DFT results

(11-20)-oriented BeZnSTe surface (R3m), 3.9 Å slab by PET-OMat-S+D3(BJ) (machine-learned potential) → surface formation energy 0.21 J/m^2
Ga4TeSeS2 (P3m1) by PET-OMAD-S+D3(BJ) (machine-learned potential) → cell volume per atom 22.6 Å3/atom
Cs2PdF6 (Fm-3m), Ag at the Pd position, on 1 of 4 sublattice sites by DFT (PBEsol) → a-axis lattice constant 8.964 Å, average bond length at the dopant site (6 nearest neighbors) 1.981 Å, ΔV_atom/V_atom 0.403 %
(001)-oriented α-MoSi2 surface (I4/mmm), 7.8 Å slab by DFT (PBEsol) → surface formation energy 2.57 J/m^2
akimotoite (MgSiO3) (R-3), (10-11) surface, 7.9 Å film by DFT (PBE) → surface formation energy 1.58 J/m^2
ZnGeN2 (R3m), C at the N position (next to 3 Ge and 1 Zn), on 1 of 14 sublattice sites by PBE+D3 (remark: doubtful: it includes the strain energy of another functional's geometry) → substitutional energy 1.56 eV
Pt4S3Se5 (P3m1), P at the S position (site 1 of 3), on 1 of 9 sublattice sites by rev-vdW-DF2 → electronic DOS in a window of about ±0.4 eV centered on the Fermi energy 0.203 states/eV per atom
(110)-oriented TiMo surface (C2/m), 3.9 Å slab by DFT (PBE) → theoretical VBM–CBM gap 0.00 eV
(010)-oriented MgCd3O4 surface (Amm2), 4.3 Å slab by DFT (PBE) (remark: doubtful: it includes the strain energy of another functional's geometry) → surface formation energy 1.95 J/m^2
MnSe (R-3m), P at the Se position, on 1 of 14 sublattice sites by DFT (PBEsol) → substitutional energy 0.59 eV
TaWSi4 (Cmmm), neutral Ta antisite on the Si site (next to 5 Si, 2 Ta and 3 W), supercell of 36 atoms by DFT (PBEsol) → mean radial displacement of the defect's first coordination shell (positive outward) 0.053 Å, maximum host-atom displacement 0.069 Å
Co3Pd (Pmmm), (110) surface, 4.1 Å film by DFT (PBE) → work function 4.85 eV
Al4PAs3 (R3m), Se substituting for P, 1 in 4 by DFT (PBEsol) (remark: doubtful) → cell spin magnetic moment 0.259 μB, maximum local spin moment 0.009 μB
(11-20)-oriented 2H-ScCuO2 surface (P6_3/mmc), 4.9 Å slab by DFT (PBE) → electron affinity 2.18 eV
SnSSe (C2) by HSEsol → theoretical widest DOS gap near the Fermi level E_F 1.204 eV, theoretical occupied-unoccupied gap 1.204 eV; vs experiment: SnSSe (alloy, P-3m1): band gap = 1.59 eV (nanostructure, diffuse reflectance)
(11-20)-oriented SnSi3 surface (P3m1), H-capped slab of thickness 4.0 Å by DFT (PBE) (remark: doubtful: it includes the strain energy of another functional's geometry) → surface energy γ relative to the bulk crystal and gas-phase H2 0.061 J/m^2
(11-20)-oriented TiW3Al2C2 surface (P3m1), 6.0 Å slab by DFT (PBEsol) → electronic DOS in a window of about ±0.2 eV centered on the Fermi energy 0.665 states/eV per atom
tetragonal SrTiO3 (I4/mcm), (100) surface, 5.6 Å film by r2SCAN meta-GGA → valence band maximum below the vacuum level 5.67 eV; vs experiment: SrTiO3 (cubic perovskite, Pm-3m): ionisation energy = 7.5 eV ((001) face, photoelectron spectroscopy)
KCrO2 (C2/m), neutral missing K atom, vs. pure elements, 32 atoms/cell by DFT (PBE) → defect formation enthalpy ΔH_f 0.28 eV
Y3TlZnAs2P2 (Cmm2) by PET-OMat-S (machine-learned potential) → formation energy -0.79 eV atom⁻¹
GeSi5N8 (R-3m), Ce substituting for Si (4-fold site), 1 in 20 by DFT (PBE) → theoretical widest DOS gap near the Fermi level E_F 1.719 eV, theoretical occupied-unoccupied gap 1.719 eV
In2GaAl2As5 (Cm), neutral Ga antisite on the In site (site 2 of 2), vs. pure elements, 30 atoms/cell by RPBE (remark: doubtful: it includes the strain energy of another functional's geometry) → defect formation enthalpy ΔH_f -0.66 eV
LuAsO4 (I41/amd), Ge substituting for As, 1 in 8 by r2SCAN meta-GGA → cell spin magnetic moment 1 μB, maximum local spin moment 0.161 μB
(010)-oriented TaNb5P6 surface (Imm2), 10.0 Å slab by DFT (PBE) → surface formation energy 2.64 J/m^2